{"formula": "BiSbS3", "sg": "Pnma", "xc": "r2SCAN+rVV10", "volume [A^3/atom]": 24.8}
{"formula": "KTa6Si6N15", "sg": "P-62m", "xc": "r2SCAN", "volume [A^3/atom]": 12.0}
{"formula": "KCo20As6", "sg": "P-3m1", "xc": "r2SCAN", "volume [A^3/atom]": 13.4}
{"formula": "MgTi2ON2", "sg": "P4/nmm", "xc": "r2SCAN", "volume [A^3/atom]": 9.5}
{"formula": "Ga19Sn5IrO40", "sg": "Cm", "xc": "r2SCANh", "volume [A^3/atom]": 11.5}
{"formula": "MgPt", "sg": "P213", "xc": "r2SCAN", "volume [A^3/atom]": 16.0}
{"formula": "Nd3Cu3Sb4", "sg": "I-43d", "xc": "r2SCANh", "volume [A^3/atom]": 23.1}
{"formula": "Ir4Zn3Ga", "sg": "Im-3m", "xc": "r2SCAN", "volume [A^3/atom]": 13.6}
{"formula": "Mn2TiGe", "sg": "Fm-3m", "xc": "r2SCAN", "volume [A^3/atom]": 14.0}
{"formula": "Cs2AgBiCl6 double perovskite", "sg": "Fm-3m", "lab value": "volume 31.43 Å³/atom (293 K, diffraction)", "xc": "HSEsol", "volume [A^3/atom]": 30.6}
{"formula": "CaMn2O4", "sg": "Fddd", "lab value": "CaMn2O4 (Pbcm): volume 10.82 Å³/atom (20 K, diffraction)", "xc": "r2SCANh", "volume [A^3/atom]": 11.7}
{"formula": "Y6Ni2Sn", "sg": "Immm", "xc": "r2SCAN", "volume [A^3/atom]": 25.8}
{"formula": "AgBi12In19O48", "sg": "P-1", "xc": "r2SCANh", "volume [A^3/atom]": 14.7}
{"formula": "CaGa2SiO6", "sg": "P21/c", "xc": "r2SCAN", "volume [A^3/atom]": 11.2}
{"formula": "Zr11PdAu3C10", "sg": "P-3", "xc": "r2SCAN", "volume [A^3/atom]": 14.1}
{"formula": "Mn5AlB4", "sg": "Pmmm", "xc": "r2SCAN", "volume [A^3/atom]": 9.7}